optB88-vdW gives h-BN in P63/mmc an average volume per atom of 9 Å³ per atom. Experiment gives it a volume of 9.04 Å³/atom (diffraction). r²SCAN gives Al2 Cu5 Rh1 in R-3m an average volume per atom of 12 Å³ per atom. PBE+U gives F2 Mn1 O3 Ti1 in P21/m an average volume per atom of 13 Å³ per atom. GGA-PBEsol gives AlSb in F-43m (+3% biaxial strain in the (001) plane) an average volume per atom of 30 Å³ per atom. When unstrained AlSb (F-43m) is measured, the volume is 28.86 Å³/atom (diffraction). Stillinger-Weber (force field) predicts that ordered ZnS0.75Se0.25 in P3m1 has an average volume per atom of 21 Å³ per atom. PET-MAD-S 1.6 (machine-learned potential) gives LuGaO3 in P63/mmc (-1.6% biaxial strain in the (11-20) plane) an average volume per atom of 12 Å³ per atom. GGA-PBEsol gives Co1 Hf1 Si2 W1 in I-4m2 ((001)-plane biaxial strain: +3%) an average volume per atom of 15 Å³ per atom. GGA-PBE predicts that C1 N2 Nb3 in P-6m2 ((0001)-plane biaxial strain: -1.5%) has an average volume per atom of 11 Å³ per atom. GGA-PBEsol gives Ni1 Pd1 Si2 in P21 (-1.5% uniaxial deformation along [001]) an average volume per atom of 13 Å³ per atom. PBE+D3(BJ) predicts that S4 Ta1 W1 in P-6m2 ((0001)-plane biaxial strain: +3%) has an average volume per atom of 19 Å³ per atom. revTPSS predicts that B3 In1 P4 in P-43m has an average volume per atom of 15 Å³ per atom. GGA-PBE gives ordered NiGa0.5Al0.5 in P4/mmm an average volume per atom of 12 Å³ per atom. MACE-MPA-0 (machine-learned potential) gives pyrochlore Lu2Ge2O7 an average volume per atom of 11 Å³ per atom. As measured, Lu2Ge2O7 (P41212) has a volume of 12.57 Å³/atom (diffraction). MACE-MPA-0 (machine-learned potential) predicts that Cu1 In1 Se2 in Pmm2 has an average volume per atom of 25 Å³ per atom. Experiment gives Cu1 In1 Se2 (I-42d) a volume of 24.29 Å³/atom (diffraction). GGA-PBE predicts that Co1 Ge2 Mg1 N4 in Cm has an average volume per atom of 13 Å³ per atom. GGA-PBE predicts that Co1 Sc3 Zr2 in P63/mmc has an average volume per atom of 21 Å³ per atom. GGA-PBEsol gives Ag an average volume per atom of 17 Å³ per atom. In the lab, it shows a volume of 17.05 Å³/atom (293 K, diffraction). GGA-PBE gives Ru3C in Cmcm (at 6 GPa) an average volume per atom of 12 Å³ per atom. EAM (force field) predicts that Al1 Co1 in R-3m (remark: doubtful: it relaxed to a cell whose proportions differ from the given one's by over 8%) has an average volume per atom of 14 Å³ per atom. GGA-PBEsol predicts that MAX-phase Ti2CGe (+1% uniaxial deformation along [0001]) has an average volume per atom of 13 Å³ per atom. PBE+D3(BJ) gives Cd1 S1 Se1 Zn1 in P3m1 an average volume per atom of 24 Å³ per atom. MS2 gives Au in C2/m an average volume per atom of 17 Å³ per atom. In experiments on Au (Fm-3m), the volume is 16.88 Å³/atom (293 K, diffraction). AM05 gives beta-NaFeO2-type ZnGeN2 an average volume per atom of 11 Å³ per atom. When ZnGeN2 (Pna21) is measured, the volume is 11.40 Å³/atom (diffraction). GGA-PBEsol gives LuTaO4 in P21 an average volume per atom of 11 Å³ per atom. When LuTaO4 (P2/c) is measured, the volume is 11.92 Å³/atom (diffraction). GGA-PBE predicts that Al1 Ga2 In2 N5 in I-4m2 has an average volume per atom of 13 Å³ per atom. PET-MAD-S 1.6 (machine-learned potential) gives wurtzite MgTe ((10-10)-plane biaxial strain: +1.5%) an average volume per atom of 34 Å³ per atom. In experiments on unstrained MgTe (P63mc), the volume is 32.42 Å³/atom (diffraction). GGA-PBE gives B4 Mn1 Sc1 in Pbam an average volume per atom of 9 Å³ per atom. GGA-PBEsol gives FeO in Fm-3m an average volume per atom of 10 Å³ per atom. In experiments on it, the volume is 10.12 Å³/atom (298 K, diffraction). GGA-PBE gives Ga4 Mn1 in Im-3m an average volume per atom of 18 Å³ per atom. GGA-PBE predicts that Co4 Cu1 Ni3 in P-4m2 has an average volume per atom of 11 Å³ per atom. PET-OMAD-S+D3(BJ) (machine-learned potential) predicts that Br1 S1 Sb1 in Pnma ((010)-plane biaxial strain: +2%) has an average volume per atom of 25 Å³ per atom. In experiments on unstrained Br1 S1 Sb1 (Pnma), the volume is 26.18 Å³/atom (diffraction). GGA-PBE predicts that O7 Sc3 Ta1 in C2221 has an average volume per atom of 12 Å³ per atom.